In the lab, Zn0.8Co0.2O (alloy, wurtzite, P63mc) shows a band gap of 3.17 eV (nanostructure, UV-Vis absorption). Within PBEsol+DMFT at 600 K, paramagnetic, CoZn4O5 [P3m1, no. 156] is found to have a largest DMFT instantaneous on-site magnetic moment (z component) of 2.88 Bohr magnetons, a maximum persistent local magnetic moment along one axis in the paramagnetic state (DMFT) of 2.86 Bohr magnetons and a PM-phase electronic gap within DMFT of 1.9 eV.

inverse spinel Ga2FeO4 [Imma, no. 74] was studied in PBEsol+DMFT at 600 K, paramagnetic, where its largest DMFT instantaneous on-site magnetic moment (z component) equals 3.87 Bohr magnetons, its maximum persistent local magnetic moment along one axis in the paramagnetic state (DMFT) equals 3.85 Bohr magnetons and its PM-phase electronic gap within DMFT equals 1.12 eV.

Experiment gives V6O13 (phase not stated) a band gap of 0.12 eV (100 K, insulating phase, approximate, angle-integrated photoemission gap, soft X-ray photoemission). Within PBEsol+DMFT at 600 K, paramagnetic, V6O13 [C2/m] is found to have a largest DMFT instantaneous on-site magnetic moment (z component) of 1.65 Bohr magnetons, a maximum persistent local magnetic moment along one axis in the paramagnetic state (DMFT) of 0.95 Bohr magnetons and a PM-phase electronic gap within DMFT of 0.0 eV.

MgNi2O4 [I41/amd] was studied in r2SCAN+DMFT at 600 K, paramagnetic, where its largest DMFT instantaneous on-site magnetic moment (z component) equals 1.29 Bohr magnetons and its maximum persistent local magnetic moment along one axis in the paramagnetic state (DMFT) equals 0.96 Bohr magnetons.